Calculated properties

compound	space group	system	method	remark	result	lab value
AgHgVO4	C2/c	-	r2SCAN	-	volume 14.6 Å³/atom	AgHgVO4 (C2): volume = 14.04 Å³/atom (293 K, diffraction)
AlAs₄CdGaSn	I4̄, #82	(110) face	r2SCAN	may be polar	surface energy 0.69 J/m2	-
Co₇Fe₃	Cmmm, #65	-	r2SCAN	-	magnetic moment 2.20 μB/atom	-
Ga₄Li₂Mg₅Te₁₂	Pc, #7	-	r2SCAN	-	bulk modulus 31 GPa	-
indium(II) selenide	Pnnm, #58	-	r2SCAN+rVV10	-	density 6.06 g/cm³; energy above competing phases 16 meV/atom; cohesive energy 3.30 eV/atom	InSe (phase not stated): density = 5.55 g/cm³
LiBa8Al12AsO24	P-43m	-	r2SCANh	-	formation energy -3.13 eV/atom	-
HfCu6Zn2Ga4	Immm	(001) surface	r2SCAN	on the HfCu2Ga2 side of (001), next to Cu and Hf	energy of NH3's fragments side by side in r2SCAN -1.81 eV	-
Mo₃Sc	P4/nmm, #129	-	PBEsol	-	magnetic moment 0.00 μB/atom	-